Q: What does DFT-PBEsol give for Se3 Y4 (No. 166)?
A: The volume per atom is 24.9 Å³ per atom.

Task: estimate the DFT-r2SCAN result for Pb2HfTiO6 (I4mm).
Answer: volume per atom 13.3 Å³ per atom

Q: What does PET-OMat-S (machine-learned potential) give for C5 Mo2 Nb1 Ta2 (No. 139) ((001)-plane biaxial strain: -3%)?
A: The volume per atom is 10.5 Å³ per atom.

Task: estimate the DFT-PBEsol result for tetragonal BaNi$_2$As$_2$ ((001)-plane biaxial strain: +1.5%).
Answer: volume per atom 19.6 Å³ per atom

Q: What does PET-OMAD-S (machine-learned potential) give for Pt3 Sb2 Zn3 (No. 25) (at 2 GPa)?
A: The volume per atom is 16.6 Å³ per atom.

Q: What does PET-OMat-S (machine-learned potential) give for cubic perovskite CsHgF$_3$ ((001)-plane biaxial strain: +2.4%)?
A: The volume per atom is 21.0 Å³ per atom.
Experimentally, unstrained CsHgF3 (Pm-3m) has a volume of 19.09 Å³/atom (diffraction).

Task: estimate the PET-OMat-S+D3(BJ) (machine-learned potential) result for In3GaAlSb5 (Cm) (-3% biaxial strain in the (100) plane).
Answer: volume per atom 31.3 Å³ per atom

Q: What does r2SCAN+rVV10 give for Nb3V3Ru2 (R3m)?
A: The volume per atom is 14.9 Å³ per atom.

Task: estimate the DFT-PBE result for T′-Pr2CuO4 (I4/mmm).
Answer: volume per atom 13.4 Å³ per atom
When it is measured, the volume is 13.69 Å³/atom (diffraction).

Task: estimate the PET-MAD-S 1.6 (machine-learned potential) result for wurtzite BP (P63mc) (at 10 GPa).
Answer: volume per atom 11.1 Å³ per atom
Measurements on BP (F-43m) at ambient pressure find a volume of 11.68 Å³/atom (diffraction).

Task: estimate the DFT-PBEsol result for SnSi4Ge5 (Cm) (-1% uniaxial strain along [001]).
Answer: volume per atom 22.3 Å³ per atom

Task: estimate the DFT-r2SCAN result for IrRh2Sn (I4/mmm) (+1.2% uniaxial strain along [001]).
Answer: volume per atom 15.3 Å³ per atom

Task: estimate the DFT-PBE result for Cd5SSe2Te2 (R3m).
Answer: volume per atom 31.5 Å³ per atom

Q: What does DFT-PBE give for cubic perovskite KMgF$_3$?
A: The volume per atom is 13.6 Å³ per atom.
In experiments on it, the volume is 12.70 Å³/atom (diffraction).

Q: What does r2SCAN+rVV10 give for Pb3 S1 Se2 (No. 12) ((001)-plane biaxial strain: +2.4%)?
A: The volume per atom is 28.6 Å³ per atom.

Task: estimate the DFT-PBEsol result for B4 Co2 Fe1 Ni1 (No. 38) (+2.4% uniaxial deformation along [001]).
Answer: volume per atom 7.7 Å³ per atom

Q: What does DFT-PBEsol give for ordered Ge$_{0.75}$Si$_{0.25}$ (No. 31)?
A: The volume per atom is 22.1 Å³ per atom.

Task: estimate the PET-MAD-S 1.6 (machine-learned potential) result for Ag1 I2 Rb1 (No. 164).
Answer: volume per atom 37.2 Å³ per atom

Task: estimate the DFT-PBEsol result for ScGaN2 (P-4m2) (+4.5% uniaxial strain along [100]).
Answer: volume per atom 13.0 Å³ per atom

Task: estimate the PET-MAD-S 1.6 (machine-learned potential) result for Ag2 Bi1 Sn1 (No. 187).
Answer: volume per atom 23.6 Å³ per atom

Task: estimate the DFT-PBE result for ordered InP$_{0.25}$As$_{0.5}$Sb$_{0.25}$ (No. 160) ((0001)-plane biaxial strain: -1.5%).
Answer: volume per atom 29.8 Å³ per atom

Q: What does PET-OMAD-S (machine-learned potential) give for cubic Laves phase Be$_2$Ta (at 12 GPa)?
A: The volume per atom is 10.6 Å³ per atom.

Q: What does DFT-PBE give for Mg4SiGe (P4/mmm) (+1.5% uniaxial strain along [100])?
A: The volume per atom is 21.9 Å³ per atom.

Task: estimate the MACE-MPA-0 (machine-learned potential) result for GaAlN2 (P3m1).
Answer: volume per atom 11.2 Å³ per atom

Q: What does DFT (LDA) give for ordered Ge$_{0.375}$Si$_{0.625}$ (No. 8)?
A: The volume per atom is 20.6 Å³ per atom.

Task: estimate the DFT (LDA) result for Mo2 Ta1 W3 (No. 8) (-2% uniaxial deformation along [010]).
Answer: volume per atom 15.5 Å³ per atom

Q: What does DFT-PBEsol give for Pb2 Se2 Sn1 Te1 (No. 156) (at 1.5 GPa)?
A: The volume per atom is 29.0 Å³ per atom.

Q: What does DFT (LDA) give for Ga1 O6 Sc3 (No. 146) (at 4 GPa)?
A: The volume per atom is 10.6 Å³ per atom.

Q: What does DFT-PBEsol give for C14 TiCr$_2$?
A: The volume per atom is 13.0 Å³ per atom.
In experiments on TiCr2 (P63/mmc), the volume is 14.05 Å³/atom (diffraction).

Q: What does CHGNet 0.3.0 (machine-learned potential) give for Gd2 Mo1 O8 Si1 (No. 82) ((001)-plane biaxial strain: -0.75%)?
A: The volume per atom is 12.3 Å³ per atom.

Task: estimate the DFT-PBEsol result for ordered Hf$_{0.5}$Zr$_{0.5}$ (No. 187) ((0001)-plane biaxial strain: +1%).
Answer: volume per atom 22.3 Å³ per atom

Q: What does MACE-MPA-0 (machine-learned potential) give for Hf1 N6 Ti5 (No. 2) ((100)-plane biaxial strain: +2.4%)?
A: The volume per atom is 10.3 Å³ per atom.